PBE+D3(BJ) gives hexagonal NbWS4 (niobium tungsten sulfide) (P-6m2) (+3% biaxial strain parallel to (0001)) a V/N of 19 A^3/atom.
DFT-PBEsol predicts that trigonal Fe3Co2Ni intermetallic (P-3m1) (+2.25% biaxial strain parallel to (0001)) has a V/N of 11 A^3/atom.
rigid-ion Morse (force field) gives hexagonal germanium(IV) oxide a V/N of 17 A^3/atom. When it is measured, the volume is 13.54 Å³/atom (298 K, diffraction).
DFT-PBE predicts that trigonal ZrTa3Nb4N8 (zirconium tantalum niobium nitride) (P3m1) (-0.5% biaxial strain parallel to (0001)) has a V/N of 11 A^3/atom.
DFT-PBE predicts that monoclinic CoBiTe (cobalt bismuth telluride) (P2/m) (+1.2% uniaxial deformation along [100]) has a V/N of 23 A^3/atom.
PET-OMAD-S (machine-learned potential) predicts that Cd3ZnS4 (P3m1) has a V/N of 23 A^3/atom.
DFT-r2SCAN gives rhombohedral LaLuAl2O6 (lanthanum lutetium aluminum oxide) (R32) (+2.4% biaxial strain parallel to (0001)) a V/N of 11 A^3/atom.
optB88-vdW gives tetragonal HfSiTe (hafnium silicon telluride) (P4/nmm) a V/N of 23 A^3/atom. As measured, it has a volume of 21.84 Å³/atom (diffraction).